[r2SCAN meta-GGA] YNi2B2C (I4/mmm): density of states within about 0.2 eV of the Fermi level = 0.483 states/eV per atom, Drude plasma energy (mean over directions) = 4.755 eV, Drude plasma energy (in the basal plane) = 4.924 eV, Drude plasma energy (along c) = 4.397 eV, resistivity times mean free path, ρλ (mean over directions) = 9.511 10⁻¹⁶ Ω m², resistivity times mean free path, ρλ (in the basal plane) = 8.805 10⁻¹⁶ Ω m²; vs expt.: plasma energy 4.25 eV (by reflectance and electron energy loss), plasma energy 4.25 eV (reflectance and EELS)
[DFT (PBEsol)] CuIn2Ni3 (P-6m2): volume = 15.4 Å³/atom
[DFT (PBEsol)] rock-salt MgS (Fm-3m): volume = 17.4 Å³/atom; vs expt.: volume 17.61 Å³/atom (diffraction)
[PBE+D3(BJ)] AsBGaN (P-6m2), +0.5% biaxial strain parallel to (0001): volume = 15.8 Å³/atom